In the lab, ZnO (P63mc) shows a highest zone-centre phonon of 551.7 cm⁻¹ (single crystal, 10 K, inelastic neutron scattering). When zincite (ZnO) is calculated with B3LYP (remark: without LO-TO splitting), the maximum zone-center phonon frequency (no LO-TO splitting) is 537 cm-1.